| Crystal | Symmetry | Functional | Calculated direct gap E_g,dir [eV] | experiment |
|---|---|---|---|---|
| rhombohedral ScAlO3 | R3c, No. 161 | HSE03 | 6.490 | - |
| ZrO2 | C2/m | HSE03 | 5.952 | ZrO2 (monoclinic, P21/c): smallest direct gap = 5.3 eV (electron energy loss spectroscopy) |